Q: What does GGA-PBE give for hcp Na?
A: The volume is 36.4 Å³ per atom.
Experiment gives it a volume of 37.81 Å³/atom (5 K, diffraction).

Q: What does GFN1-xTB (tight binding) give for GaN (at 12 GPa)?
A: The volume is 11.7 Å³ per atom.
In experiments on GaN (P63mc) at ambient pressure, the volume is 11.52 Å³/atom (diffraction).

Q: What does PET-MAD-S 1.6 (machine-learned potential) give for Si (at 4.5 GPa)?
A: The volume is 19.3 Å³ per atom.
In experiments on Si (Fd-3m) at ambient pressure, the volume is 20.02 Å³/atom (298 K, diffraction).

Task: estimate the GGA-PBEsol result for rhombohedral Li3Al2 (R-3m).
Answer: volume 15.9 Å³ per atom

Task: estimate the r²SCAN result for hexagonal NbMo3N4 (P-6m2).
Answer: volume 10.2 Å³ per atom

Q: What does PET-MAD-S 1.6 (machine-learned potential) give for rhombohedral KRhO2 (R-3m)?
A: The volume is 12.5 Å³ per atom.

Q: What does GGA-PBE give for tetragonal Zr2Ni (I4/mcm)?
A: The volume is 18.4 Å³ per atom.
Experiment gives it a volume of 18.32 Å³/atom (diffraction).

Q: What does PET-OMat-S (machine-learned potential) give for hcp Cd?
A: The volume is 22.7 Å³ per atom.
When it is measured, the volume is 21.59 Å³/atom (diffraction).

Task: estimate the MACE-MPA-0 (machine-learned potential) result for trigonal ScGaN2 (P3m1) (-1% biaxial strain in the (0001) plane).
Answer: volume 12.9 Å³ per atom

Q: What does PBE+D3(BJ) give for antifluorite Na2S (Fm-3m)?
A: The volume is 22.2 Å³ per atom.
As measured, it has a volume of 23.39 Å³/atom (diffraction).

Task: estimate the r²SCAN result for hcp Ca (P63/mmc) (started as Cmcm).
Answer: volume 43.4 Å³ per atom
Measurements on Ca (Fm-3m) find a volume of 43.34 Å³/atom (diffraction).

Q: What does PET-MAD-S 1.6 (machine-learned potential) give for β-Sn (at 8 GPa)?
A: The volume is 24.4 Å³ per atom.
Experimentally, Sn (I41/amd) at ambient pressure has a volume of 27.05 Å³/atom (diffraction).

Q: What does r²SCAN give for cubic HfRh3 (Pm-3m) (-3.6% biaxial strain in the (001) plane)?
A: The volume is 14.5 Å³ per atom.
As measured, unstrained HfRh3 (Pm-3m) has a volume of 14.96 Å³/atom (diffraction).

Task: estimate the PET-MAD-S 1.6 (machine-learned potential) result for famatinite (Cu3SbS4).
Answer: volume 19.4 Å³ per atom
When it is measured, the volume is 19.49 Å³/atom (diffraction).

Task: estimate the GGA-PBEsol result for c-BN (-2% biaxial strain in the (001) plane).
Answer: volume 5.7 Å³ per atom
When unstrained BN (F-43m) is measured, the volume is 5.91 Å³/atom (diffraction).

Q: What does LDA give for rock-salt AgCl (Fm-3m) (at 2 GPa)?
A: The volume is 18.7 Å³ per atom.
In the lab, AgCl (Fm-3m) at ambient pressure shows a volume of 21.33 Å³/atom (diffraction).

Task: estimate the GFN1-xTB (tight binding) result for trigonal SiC (P3m1) (at 5 GPa).
Answer: volume 11.0 Å³ per atom
In the lab, SiC (R3m) at ambient pressure shows a volume of 10.33 Å³/atom (diffraction).

Q: What does GGA-PBEsol give for trigonal Nb2C (P-3m1)?
A: The volume is 13.8 Å³ per atom.

Task: estimate the GGA-PBEsol result for Pb (Im-3m).
Answer: volume 29.8 Å³ per atom
Experiment gives Pb (Fm-3m) a volume of 30.32 Å³/atom (diffraction).

Task: estimate the GGA-PBEsol result for tetragonal GaBAs2 (P-4m2).
Answer: volume 17.8 Å³ per atom

Task: estimate the PET-OMAD-S (machine-learned potential) result for tetragonal ScNi2Si2 (I4/mmm).
Answer: volume 13.6 Å³ per atom

Task: estimate the PET-OMat-S+D3(BJ) (machine-learned potential) result for rutile GeO2 (P42/mnm).
Answer: volume 9.6 Å³ per atom
Experiment gives it a volume of 9.26 Å³/atom (diffraction).

Task: estimate the PET-OMat-S (machine-learned potential) result for cubic perovskite KTaO3.
Answer: volume 13.1 Å³ per atom
Experiment gives it a volume of 12.69 Å³/atom (298 K, diffraction).

Task: estimate the GGA-PBEsol result for cubic LiI (Fm-3m).
Answer: volume 25.7 Å³ per atom
Experimentally, it has a volume of 27.00 Å³/atom (diffraction).

Q: What does r²SCAN give for trigonal CdMg2N2 (P-3m1)?
A: The volume is 12.6 Å³ per atom.

Q: What does PET-MAD-S 1.6 (machine-learned potential) give for InN (-3% biaxial strain in the (0001) plane)?
A: The volume is 15.0 Å³ per atom.
Measurements on unstrained InN (P63mc) find a volume of 15.39 Å³/atom (diffraction).

Task: estimate the LDA result for tetragonal GaAl2N3 (I-4m2).
Answer: volume 10.5 Å³ per atom

Q: What does PET-OMAD-S (machine-learned potential) give for cubic antiperovskite K3OI?
A: The volume is 29.1 Å³ per atom.
In the lab, K3OI (Pm-3m) shows a volume of 29.49 Å³/atom (diffraction).

Task: estimate the EAM (force field) result for NiWMoAl (F-43m).
Answer: volume 15.5 Å³ per atom

Q: What does r²SCAN give for B2 ScMg (Pm-3m)?
A: The volume is 23.3 Å³ per atom.

Q: What does GGA-PBEsol give for thiogallate-type CdAl2S4 (remark: doubtful)?
A: The volume is 22.1 Å³ per atom.
In the lab, it shows a volume of 22.82 Å³/atom (diffraction).

Q: What does r²SCAN give for Pb2SnSTe2 (P-3m1)?
A: The volume is 31.0 Å³ per atom.